Simulation summary

- MnTiSb$_2$ [P$\bar{3}$m1, #164], cell parameters taken from MnHfSb$_2$: DFT-r2SCAN speed of sound (longitudinal, polycrystalline) 4.077 km s⁻¹, polycrystalline shear wave velocity 2.466 km s⁻¹, Debye temperature derived from elastic moduli 283.7 K
- CaTiIrAl [F-43m]: PET-OMat-S (machine-learned potential) speed of sound (longitudinal, polycrystalline) 4.696 km s⁻¹, polycrystalline shear wave velocity 2.181 km s⁻¹, Debye temperature derived from elastic moduli 284.2 K
- V$_2$Cu$_3$Pd$_3$ [Fmmm, #69]: DFT-HSE06 speed of sound (longitudinal, polycrystalline) 4.726 km s⁻¹, polycrystalline shear wave velocity 2.422 km s⁻¹, Debye temperature derived from elastic moduli 332.8 K
- CoPd$_3$ [Cmmm, #65]: DFT-HSE06 speed of sound (longitudinal, polycrystalline) 4.613 km s⁻¹, polycrystalline shear wave velocity 2.305 km s⁻¹, Debye temperature derived from elastic moduli 314.8 K
- CdPo [F-43m]: DFT-HSE06 speed of sound (longitudinal, polycrystalline) 2.697 km s⁻¹, polycrystalline shear wave velocity 1.316 km s⁻¹, Debye temperature derived from elastic moduli 130.2 K
- RhCo$_7$ [Fm$\bar{3}$m, #225]: DFT-PBEsol speed of sound (longitudinal, polycrystalline) 6.326 km s⁻¹, polycrystalline shear wave velocity 3.443 km s⁻¹, Debye temperature derived from elastic moduli 515.5 K
- MgZr$_3$P [Pm$\bar{3}$m, #221]: MACE-MPA-0 (machine-learned potential) speed of sound (longitudinal, polycrystalline) 5.373 km s⁻¹, polycrystalline shear wave velocity 2.761 km s⁻¹, Debye temperature derived from elastic moduli 321.2 K
- InTi4NiSe8 [F-43m]: PET-OMat-S (machine-learned potential) speed of sound (longitudinal, polycrystalline) 4.433 km s⁻¹, polycrystalline shear wave velocity 2.094 km s⁻¹, Debye temperature derived from elastic moduli 250.4 K
- Y3SnN [Pm-3m]: DFT-PBEsol speed of sound (longitudinal, polycrystalline) 5.446 km s⁻¹, polycrystalline shear wave velocity 3.244 km s⁻¹, Debye temperature derived from elastic moduli 385.7 K
- LiAg$_2$Cl$_3$ [Cmmm, #65]: DFT-PBEsol (remark: doubtful: it relaxed to a cell whose proportions differ from the given one's by over 8%) speed of sound (longitudinal, polycrystalline) 3.693 km s⁻¹, polycrystalline shear wave velocity 1.513 km s⁻¹, Debye temperature derived from elastic moduli 189.7 K
- Nb$_6$FePd [Pm$\bar{3}$, #200]: PET-OMat-S (machine-learned potential) speed of sound (longitudinal, polycrystalline) 5.602 km s⁻¹, polycrystalline shear wave velocity 2.729 km s⁻¹, Debye temperature derived from elastic moduli 354.2 K
- Ti$_6$Ga$_2$S [Fm$\bar{3}$m, #225]: DFT-r2SCAN speed of sound (longitudinal, polycrystalline) 6.125 km s⁻¹, polycrystalline shear wave velocity 3.180 km s⁻¹, Debye temperature derived from elastic moduli 414.4 K
- PuMg$_2$ [Fd$\bar{3}$m, #227]: DFT-r2SCAN (remark: doubtful) speed of sound (longitudinal, polycrystalline) 2.908 km s⁻¹, polycrystalline shear wave velocity 1.415 km s⁻¹, Debye temperature derived from elastic moduli 159.7 K
- TiCoFe$_4$ [F$\bar{4}$3m, #216]: PET-OMat-S (machine-learned potential) speed of sound (longitudinal, polycrystalline) 5.935 km s⁻¹, polycrystalline shear wave velocity 3.230 km s⁻¹, Debye temperature derived from elastic moduli 467.4 K
- Ge$_3$P$_4$ [P$\bar{4}$3m, #215]: PET-OMat-S (machine-learned potential) speed of sound (longitudinal, polycrystalline) 5.151 km s⁻¹, polycrystalline shear wave velocity 3.194 km s⁻¹, Debye temperature derived from elastic moduli 381.2 K
- Co3Pt5 [P4/mmm]: DFT-PBEsol speed of sound (longitudinal, polycrystalline) 4.863 km s⁻¹, polycrystalline shear wave velocity 2.583 km s⁻¹, Debye temperature derived from elastic moduli 361.0 K
- TaW2Ag [Fm-3m]: EAM (force field) (remark: doubtful: the cell is unstable against strain in DFT) speed of sound (longitudinal, polycrystalline) 4.859 km s⁻¹, polycrystalline shear wave velocity 2.432 km s⁻¹, Debye temperature derived from elastic moduli 316.5 K
- Mn$_3$Ni [Pm$\bar{3}$n, #223]: MEAM (force field) speed of sound (longitudinal, polycrystalline) 5.520 km s⁻¹, polycrystalline shear wave velocity 2.908 km s⁻¹, Debye temperature derived from elastic moduli 419.5 K
- pyrite-type plumbic oxide: DFT-r2SCAN speed of sound (longitudinal, polycrystalline) 4.912 km s⁻¹, polycrystalline shear wave velocity 2.524 km s⁻¹, Debye temperature derived from elastic moduli 359.0 K
- PbTe$_2$ [Pa$\bar{3}$, #205]: PET-OMat-S (machine-learned potential) speed of sound (longitudinal, polycrystalline) 2.400 km s⁻¹, polycrystalline shear wave velocity 0.962 km s⁻¹, Debye temperature derived from elastic moduli 95.36 K
- Au$_3$AsSe$_4$ [P$\bar{4}$3m, #215]: MACE-MPA-0 (machine-learned potential) speed of sound (longitudinal, polycrystalline) 2.716 km s⁻¹, polycrystalline shear wave velocity 0.574 km s⁻¹, Debye temperature derived from elastic moduli 65.31 K
- V2Fe [I4/mmm]: DFT-r2SCAN (remark: doubtful) speed of sound (longitudinal, polycrystalline) 6.647 km s⁻¹, polycrystalline shear wave velocity 3.849 km s⁻¹, Debye temperature derived from elastic moduli 546.9 K
- Fe$_4$Ni$_3$Mn [Pmmm, #47]: DFT-HSE06 (remark: doubtful: it relaxed to a cell whose proportions differ from the given one's by over 8%) speed of sound (longitudinal, polycrystalline) 5.401 km s⁻¹, polycrystalline shear wave velocity 2.775 km s⁻¹, Debye temperature derived from elastic moduli 399.8 K
- MnCo$_4$Al$_2$Cd [Pmmm, #47]: DFT-PBEsol speed of sound (longitudinal, polycrystalline) 6.214 km s⁻¹, polycrystalline shear wave velocity 3.381 km s⁻¹, Debye temperature derived from elastic moduli 490.9 K
- 9R elemental lithium [R$\bar{3}$m, #166]: DFT (LDA) speed of sound (longitudinal, polycrystalline) 6.448 km s⁻¹, polycrystalline shear wave velocity 3.424 km s⁻¹, Debye temperature derived from elastic moduli 428.4 K; vs measured: Li (Im-3m): transverse speed of sound 2820 m/s, or 2.82 km/s (at 12 MHz); Li (phase not stated): longitudinal speed of sound 6030 m/s (83 K), Debye temperature 344 K (mostly from low-temperature calorimetry)
- Nb$_3$Au [Pm$\bar{3}$n, #223]: PET-OMat-S (machine-learned potential) speed of sound (longitudinal, polycrystalline) 4.360 km s⁻¹, polycrystalline shear wave velocity 1.648 km s⁻¹, Debye temperature derived from elastic moduli 212.4 K; vs measured: Debye temperature 280 K (A15, calorimetric)
- ZrNbMnFe [F$\bar{4}$3m, #216]: PET-OMat-S (machine-learned potential) speed of sound (longitudinal, polycrystalline) 5.832 km s⁻¹, polycrystalline shear wave velocity 3.010 km s⁻¹, Debye temperature derived from elastic moduli 405.9 K
- plutonium telluride [Pm$\bar{3}$m, #221]: DFT-r2SCAN (remark: doubtful) speed of sound (longitudinal, polycrystalline) 3.065 km s⁻¹, polycrystalline shear wave velocity 1.698 km s⁻¹, Debye temperature derived from elastic moduli 185.8 K
- MgYCu$_4$ [F$\bar{4}$3m, #216]: PET-MAD-S 1.6 (machine-learned potential) speed of sound (longitudinal, polycrystalline) 4.537 km s⁻¹, polycrystalline shear wave velocity 2.380 km s⁻¹, Debye temperature derived from elastic moduli 319.2 K
- CaMgAu$_4$ [F$\bar{4}$3m, #216]: SevenNet-0 (machine-learned potential) speed of sound (longitudinal, polycrystalline) 2.999 km s⁻¹, polycrystalline shear wave velocity 0.926 km s⁻¹, Debye temperature derived from elastic moduli 114.2 K
- fcc titanium: GFN1-xTB (tight binding) speed of sound (longitudinal, polycrystalline) 7.366 km s⁻¹, polycrystalline shear wave velocity 3.769 km s⁻¹, Debye temperature derived from elastic moduli 476.7 K; vs measured: Ti (P63/mmc): longitudinal speed of sound 6.16 km/s, transverse speed of sound 3.12 km/s (at room temperature); Ti (hcp, P63/mmc): Debye temperature 425 K (calorimetric, low-temperature limit, critically evaluated)
- CoAgRu$_6$ [P2/m, #10]: DFT-PBEsol speed of sound (longitudinal, polycrystalline) 6.317 km s⁻¹, polycrystalline shear wave velocity 3.550 km s⁻¹, Debye temperature derived from elastic moduli 494.6 K